Computed values

Compound	Space group	Case	Theory	Remark	Result	observed
ordered In0.5Ga0.5As	P3m1	Al on the Ga site (AlGa), -1.5% biaxial strain in the (0001) plane, 1/9 doping	HSE06	-	theoretical largest energy gap near the Fermi level 0.447 eV; theoretical energy gap between occupied and unoccupied states 0.447 eV	In0.5Ga0.5As (alloy, F-43m): band gap 0.72 eV (polycrystal, 300 K, direct, n = 5e16 to 2.5e18 cm-3, photoconductivity)
ordered Ge1.5Si1.5N4	R3	In on the Si site (InSi), site fraction 1/6	SCAN	-	theoretical largest energy gap near the Fermi level 2.847 eV; theoretical energy gap between occupied and unoccupied states 0.000 eV	-
ordered Ga0.25Al0.75P0.5As0.5	Pm	Si on the As site (SiAs) (next to 4 Al), Si doping level: 12.5%	r2SCAN+D3(BJ)	-	theoretical largest energy gap near the Fermi level 1.347 eV; theoretical energy gap between occupied and unoccupied states 0.000 eV	-
Li2ZrTeO6	R3	Zn on the Li site (ZnLi) (site 1 of 2), site fraction 1/8	PBEsol	-	theoretical largest energy gap near the Fermi level 2.521 eV; theoretical energy gap between occupied and unoccupied states 0.000 eV	undoped Li2ZrTeO6 (R3): band gap 4.06 eV
ScAlO3	R32	F on the O site (FO) (next to 2 Al and 2 Sc), site fraction 1/24	r²SCAN	-	theoretical largest energy gap near the Fermi level 4.912 eV; theoretical energy gap between occupied and unoccupied states 0.000 eV	-
NaCl-type NaH	-	-	optB88-vdW	-	theoretical largest energy gap near the Fermi level 4.020 eV; theoretical energy gap between occupied and unoccupied states 4.020 eV	-
wurtzite CdSe	P63mc	As substituting for Se, 1 in 18	PBEsol	-	theoretical largest energy gap near the Fermi level 0.357 eV; theoretical energy gap between occupied and unoccupied states 0.000 eV	undoped CdSe (P63mc): band gap 1.74 eV (300 K)
Ga3B4As7	Cm	neutral antisite Ga on the B sublattice (GaB) (site 3 of 4), 42-atom simulation cell	HSE06@PBE	-	theoretical largest energy gap near the Fermi level 1.022 eV	-
ordered In1.5Al0.5O3	R3	-	PBE+D3(BJ)	-	theoretical largest energy gap near the Fermi level 1.523 eV; theoretical energy gap between occupied and unoccupied states 1.523 eV	-
TiSnS3Se	P3m1	neutral Se-on-Sn antisite, 24-atom cell	PBE	-	theoretical largest energy gap near the Fermi level 0.277 eV; theoretical energy gap between occupied and unoccupied states 0.277 eV	-
In6AlAs7	P1	Ga on the In site (GaIn) (site 2 of 6), site fraction 1/12	HSEsol	-	theoretical largest energy gap near the Fermi level 0.627 eV; theoretical energy gap between occupied and unoccupied states 0.627 eV	-
In2AlPAs2	P3m1	neutral As vacancy (VAs) (next to 1 Al and 3 In), 24-atom simulation cell	PBEsol	doubtful: the moment doesn't fit the electron count, so bands are partly filled on this k-mesh	theoretical largest energy gap near the Fermi level 0.223 eV; theoretical energy gap between occupied and unoccupied states 0.000 eV	-
ordered In0.75Ga0.25Se0.75S0.25	P3m1	-	r²SCAN	-	theoretical largest energy gap near the Fermi level 0.741 eV; theoretical energy gap between occupied and unoccupied states 0.741 eV	-
Bi2ScSbSe2Te4	-	neutral Te vacancy (next to 1 Sb and 2 Sc) in a sheet, 20-atom cell	HSE06	-	theoretical largest energy gap near the Fermi level 0.800 eV; theoretical energy gap between occupied and unoccupied states 0.800 eV	-
ordered Hf0.5Zr0.5GeO4	P422	neutral antisite Zr on the Ge sublattice (ZrGe), 24-atom simulation cell	PBE	-	theoretical largest energy gap near the Fermi level 3.651 eV; theoretical energy gap between occupied and unoccupied states 3.651 eV	-
SiO2	P1	-	LDA	-	theoretical largest energy gap near the Fermi level 5.663 eV; theoretical energy gap between occupied and unoccupied states 5.663 eV	SiO2 (quartz, P3121): band gap 9.0 eV (approximate)
2H-SiC	-	-	HSE06@PBE	-	theoretical largest energy gap near the Fermi level 3.223 eV; theoretical energy gap between occupied and unoccupied states 3.223 eV	band gap 3.2 eV (2H)
ordered Ga0.5Al0.5N	P3m1	Zn on the Ga site (ZnGa), site fraction 1/9	PBEsol	-	theoretical largest energy gap near the Fermi level 2.589 eV; theoretical energy gap between occupied and unoccupied states 0.000 eV	-
Cs2SnBrI5	I4mm	-	HSE06	-	theoretical largest energy gap near the Fermi level 2.180 eV; theoretical energy gap between occupied and unoccupied states 0.843 eV	Cs2SnBrI5 (alloy, Fm-3m): optical gap 1.38 eV (film, UV-vis-NIR absorption edge)
double perovskite Ba2ZnMoO6	-	N on the O site (NO), site fraction 1/24	HSE06	-	theoretical largest energy gap near the Fermi level 2.003 eV; theoretical energy gap between occupied and unoccupied states 0.770 eV; maximum atom-resolved spin moment 0.504 μB	-
ordered Ge0.5Si0.5O2	Cmmm	Ga on the Si site (GaSi), biaxial ε∥ = +1% on (001) ≡ {001}_tet, doping level 1/4	r²SCAN	-	theoretical largest energy gap near the Fermi level 3.540 eV; theoretical energy gap between occupied and unoccupied states 0.000 eV	-
ordered W0.5Mo0.5O3	P4/nmm	-	HSE03	-	theoretical largest energy gap near the Fermi level 1.006 eV; theoretical energy gap between occupied and unoccupied states 1.006 eV	-
ordered Mg0.25Zn0.75S0.5Se0.5	P3m1	-	PBEsol	-	theoretical largest energy gap near the Fermi level 1.476 eV; theoretical energy gap between occupied and unoccupied states 1.476 eV	-
GaAl3As4	Amm2	-	LDA	-	theoretical largest energy gap near the Fermi level 0.996 eV; theoretical energy gap between occupied and unoccupied states 0.996 eV	Ga0.25Al0.75As (alloy, F-43m): band gap 2.0 eV (300 K, indirect, Schottky barrier photoresponse)
ordered MoS1.5Se0.5	P3m1	neutral S interstitial (S(i)), 24-atom simulation cell	PBE+D3(BJ)	doubtful: the cells may differ in a second way, such as a distortion that only some of them made, so their differences needn't come from the stated change	theoretical largest energy gap near the Fermi level 0.343 eV; theoretical energy gap between occupied and unoccupied states 0.343 eV	MoS1.5Se0.5 (alloy, P63/mmc): optical gap 1.79 eV (1 layer, photoluminescence)
NaCl	-	-	AM05	-	theoretical largest energy gap near the Fermi level 5.224 eV; theoretical energy gap between occupied and unoccupied states 5.224 eV	band gap 8.81 eV
ordered Cd0.5Zn0.5Te	R3m	Ag on the Zn site (AgZn), site fraction 1/7	MS2	-	theoretical largest energy gap near the Fermi level 0.944 eV; theoretical energy gap between occupied and unoccupied states 0.000 eV	-
ordered WSe0.5Te1.5	P3m1	Ta on the W site (TaW) (next to 3 Se and 3 Te), Ta doping level: 12.5%	PBEsol	-	theoretical largest energy gap near the Fermi level 0.665 eV; theoretical energy gap between occupied and unoccupied states 0.000 eV	-
CaPbB4C4	I422	-	PBE	-	theoretical largest energy gap near the Fermi level 0.331 eV; theoretical energy gap between occupied and unoccupied states 0.331 eV	-
O3-NaCrO2	R-3m	neutral Na vacancy (VNa), 28-atom simulation cell	PBEsol	not the ground state	theoretical largest energy gap near the Fermi level 1.099 eV; theoretical energy gap between occupied and unoccupied states 0.000 eV	-
InGa5Te6	Cm	neutral In-on-Ga antisite (site 2 of 5), 36-atom cell	LDA	-	theoretical largest energy gap near the Fermi level 0.607 eV; theoretical energy gap between occupied and unoccupied states 0.607 eV	-
SrB4S7	Pmn21	Ba on the Sr site (BaSr), site fraction 1/4	PBEsol+D3	-	theoretical largest energy gap near the Fermi level 2.595 eV; theoretical energy gap between occupied and unoccupied states 2.595 eV	-